Calculated properties

[MACE-MPA-0 (machine-learned potential)] A15 V3Si (Pm-3n), +0.8% uniaxial strain along [111]: average volume per atom = 13 Å3/atom [expt.: unstrained V3Si (Pm-3n): volume 13.03 Å³/atom (diffraction)]
[r²SCAN] monoclinic CoGe2I6 (C2/m, monoclinic): magnetic moment per atom = 0.3 μB/atom
[PBEsol] trigonal MgZn2S2Se (P3m1, trigonal), biaxial ε_∥ = -0.5%, (0001) plane: average volume per atom = 21 Å3/atom
[r²SCAN] hexagonal V3MoN4 (P-6m2, hexagonal): resistivity ρ at 300 K = 11 micro-ohm cm
[HISS] monoclinic La3Y3Bi3Te2Se (Cm, monoclinic), at p = 2 GPa: average volume per atom = 31 Å3/atom
[r²SCAN] BaS3 (Aea2), -1.2% uniaxial strain along [010] (remark: without LO-TO splitting): highest Γ-point phonon frequency = 477 cm^-1
[SevenNet-l3i5 (machine-learned potential)] tetragonal AgGa4AlSe8 (P-42m, tetragonal): Hill-averaged shear modulus G_H = 15.92 GPa, E_Hill = 40.65 GPa, second-order elastic constant C11 = 48.83 GPa, second-order elastic constant C12 = 30.08 GPa, second-order elastic constant C13 = 20.29 GPa, second-order elastic constant C33 = 38.96 GPa
[GFN1-xTB (tight binding)] NiSi2 (Fm-3m), +2.4% biaxial strain in the (111) plane: strain energy = 6.406 meV atom⁻¹, mean in-plane normal stress in the tension-positive convention = 2.609 GPa
[r²SCAN] MgY2Rh2 (Immm), at 6 GPa: lowest ω_opt(Γ) (< 0 if imaginary) = 117.8 cm^-1
[LDA] MgSiF6 (Fm-3m): average volume per atom = 12 Å3/atom
[r²SCAN+D3(BJ)] orthorhombic ZrSe5 (Cmcm, orthorhombic), -2.4% uniaxial deformation along [001]: a = 3.724 Å, unit cell dimension b = 13.82 Å, length of lattice vector c = 12.05 Å, mass per unit volume = 5.205 g/cc, mean nearest-neighbor separation = 2.545 Å, distance from zirconium to the closest atom in its first coordination shell = 2.730 Å
[rSCAN] LiGaS2 (P-4m2): average volume per atom = 20 Å3/atom [expt.: LiGaS2 (Pna21): volume 19.90 Å³/atom (diffraction)]
[PBEsol] tetragonal AgCuHgSnS4 (I-4, tetragonal), biaxial ε_∥ = +1%, (100) plane: lowest ω_opt(Γ) (< 0 if imaginary) = 34.15 cm^-1
[r²SCAN] γ-TeO2 (remark: without LO-TO splitting): highest Γ-point phonon frequency = 812 cm^-1 [expt.: TeO2 (P43212): highest zone-centre phonon 786 cm⁻¹ (single crystal, 85 K, Raman scattering)]
[BLYP] monoclinic Mg2La2Ag3AuGa2 (C2, monoclinic) (remark: doubtful: it includes the strain energy of another functional's geometry): enthalpy of formation = -0.4 eV per atom
[HSE06+D3(BJ)] monoclinic La4AsPBr4 (C2/m, monoclinic): electronic DOS in a window of about ±0.2 eV centered on the Fermi energy = 0.261 states/eV per atom
[PBEsol+D3] triclinic BaAu2SiO3Se (P1, triclinic) (remark: doubtful: it includes the strain energy of another functional's geometry): enthalpy of formation = -1.4 eV per atom
[PBEsol+D3(BJ)] orthorhombic CaMgC3 (Pmn21, orthorhombic) (remark: doubtful: it includes the strain energy of another functional's geometry): enthalpy of formation = 0.1 eV per atom
[PET-OMat-S (machine-learned potential)] orthorhombic SiC (Imm2, orthorhombic), biaxial ε_∥ = -1.6%, (100) plane: average volume per atom = 11 Å3/atom [expt.: unstrained SiC (R3m): volume 10.33 Å³/atom (diffraction)]
[LDA] cubic Au3VTe4 (P-43m, cubic): enthalpy of formation = -0.1 eV per atom
[HISS] rhombohedral In2Al2P3Sb (R3m, rhombohedral): theoretical E_gap = 1.6 eV
[r²SCAN] monoclinic MgSF (C2/m, monoclinic): average volume per atom = 17 Å3/atom
[PBEsol] rhombohedral Sr2Rh3Zn (R-3m, rhombohedral), cell parameters taken from La2Rh3Zn: resistivity ρ at 300 K = 49 micro-ohm cm
[r²SCAN+rVV10] orthorhombic TaCoSi (Cmcm, orthorhombic): enthalpy of formation = -0.6 eV per atom
[PBEsol] CdSn2O5 (Cmcm) (remark: doubtful): ε(0) = 11
[MACE-MPA-0 (machine-learned potential)] tetragonal InSn (P4/mmm, tetragonal) (remark: doubtful: it relaxed to a cell whose proportions differ from the given one's by over 8%): average volume per atom = 27 Å3/atom
[HSE06] tetragonal RbMgBi (P4/nmm, tetragonal), biaxial ε_∥ = -1.5%, (110) plane (remark: without LO-TO splitting): highest Γ-point phonon frequency = 248 cm^-1
[r²SCAN] wurtzite CdTe (P63mc, hexagonal): average lattice thermal conductivity at 300 K = 5.417 W/m-K, 300 K lattice thermal conductivity (LTC) transverse to the c axis = 5.270 W/m-K, lattice thermal conductivity κ_L along c at 300 K = 5.711 W/m-K, average lattice thermal conductivity of the isotopically pure crystal at 300 K = 5.498 W/m-K [expt.: CdTe (F-43m): thermal conductivity 6.28 W/(m K) (lattice part), thermal conductivity 0.06 W/(cm K) (298 K, approximate value); CdTe (sphalerite, F-43m): thermal conductivity 5.85 W/(m K) (300 K)]
[r²SCAN] tetragonal CoCu5 (P4/mmm, tetragonal), cell parameters taken from CoPt5: electronic DOS in a window of about ±0.2 eV centered on the Fermi energy = 0.468 states/eV per atom, near-E_F spin polarization = -28.34 %, largest atomic spin magnetic moment = 2.189 μ_B
[rev-vdW-DF2] Au3Ge (Pm-3m): average volume per atom = 18 Å3/atom
[PBEsol] monoclinic RbAgAlF6 (C2, monoclinic), cell parameters taken from RbAgGaF6 (remark: without LO-TO splitting): highest Γ-point phonon frequency = 597 cm^-1
[r²SCAN] orthorhombic Sb2SiO5 (Cmc21, orthorhombic) (remark: doubtful: it relaxed to a cell whose proportions differ from the given one's by over 8%): average volume per atom = 14 Å3/atom